Simulation summary

With DFT (r2SCAN), we obtain for Hf3 O10 Ti2 (R$\bar{3}$m) a formation energy per atom of -3.53 eV per atom.
With rVV10, we obtain for Pt1 S1 Se3 Ta1 (P3m1) a bulk modulus B of 43 GPa.
With DFT (PBEsol), we obtain for elpasolite cesium silver bismuth bromide (at 4.5 GPa) an effective mass of electrons of 0.27 m_0.
With PBEsol+D3(BJ), we obtain for C$_{24}$H$_{12}$B$_{2}$N$_{4}$S$_{4}$ (P$\bar{1}$) (at 2 GPa) a volume of 10.3 Å3/atom. In experiments on C24H12B2N4S4 (P-1) at ambient pressure, the volume is 12.53 Å³/atom (173 K, diffraction).
With r²SCAN+D3(BJ)-ATM, we obtain for C$_{16}$H$_{11}$ClO (P1) (+1% biaxial strain in the (001) plane) (remark: doubtful) an effective mass of electrons of 5.80 m_0.
Calculations on Al2 Co3 Pt1 (Cm) with DFT (r2SCAN) (remark: doubtful) yield a formation energy per atom of -0.31 eV per atom.
Calculations on AgAuGa2Se4 (C2) with DFT (r2SCAN) yield an a-axis lattice constant of 8.424 Å, a unit cell dimension b of 11.12 Å, a length of lattice vector c of 5.957 Å, a volumetric mass density of 6.396 g/cc and a ⟨d$_{NN}$⟩ of 2.477 Å.
Calculations on Sb4 Sc5 Se1 (I4/m) (+1.5% uniaxial strain along [100]) with PET-OMAD-S (machine-learned potential) yield a volume of 23.7 Å3/atom.
With DFT (r2SCAN), we obtain for LuAg5 (C2/m) a volume of 18.6 Å3/atom.
Calculations on Cu1 Pd2 Sn4 (R$\bar{3}$m) with DFT (r2SCAN) yield a DOS within ~0.2 eV of E$_{F}$ of 0.351 states/eV per atom.
With rev-vdW-DF2, we obtain for SrB2O3F2 (P31m) an effective mass of electrons of 0.51 m_0.
Calculations on Ge2 In2 S5 (P$\bar{3}$m1) with r²SCAN+rVV10 yield an effective mass of electrons of 0.31 m_0.
With DFT (r2SCAN), we obtain for Ba2 O6 Tl1 V1 (R$\bar{3}$) (remark: doubtful) an ε(0) of 90.1.
Calculations on rutile TiO2 (P42/mnm) with hybrid DFT (HSE06) yield a calculated VBM–CBM gap of 3.38 eV. Experimentally, TiO2 (P42/mnm) has a band gap of 3.0 eV (rutile, direct).
With DFT (LDA), we obtain for C1 N1 V1 W1 (P3m1) (+0.8% uniaxial strain along [1-100]) a calculated VBM–CBM gap of 0.00 eV.
With DFT (r2SCAN), we obtain for Mn2IrNi3Ga2 (P-4m2) a net magnetic moment μ of 1.14 μB per atom.
With evGW0@PBEsol, we obtain for krypton (P6$_{3}$/mmc) a calculated VBM–CBM gap of 11.88 eV. Experiment gives Kr (Fm-3m) a band gap of 11.59 eV.
With optPBE-vdW, we obtain for Sr2Ag2TiSe5 (C2/m) (remark: doubtful: it includes the strain energy of another functional's geometry) a formation energy per atom of -1.17 eV per atom.
Calculations on Ba5 O14 Sr1 Ti4 (Amm2) (at 3 GPa) with DFT (r2SCAN) yield an effective mass of electrons of 0.67 m_0.
With PET-OMat-S (machine-learned potential), we obtain for Mo1 Ru12 (Im$\bar{3}$) a formation energy per atom of 0.25 eV per atom.
With rVV10, we obtain for thiourea (CH$_{4}$N$_{2}$S) (Pnma) (+2.4% uniaxial strain along [001]) a volume of 10.7 Å3/atom. In the lab, unstrained CH4N2S (Pnma) shows a volume of 11.27 Å³/atom (diffraction).
Calculations on KAgMnCl6 (P312) with hybrid DFT (HSE06) yield a formation energy per atom of -1.11 eV per atom.
Calculations on Ni2AuIn2 (P3m1) (at 4 GPa) with DFT (PBEsol) yield a calculated VBM–CBM gap of 0.00 eV.
With DFT (PBEsol), we obtain for Co1 Ni4 (R$\bar{3}$m) (+2.4% uniaxial strain along [0001]) a net magnetic moment μ of 0.83 μB per atom.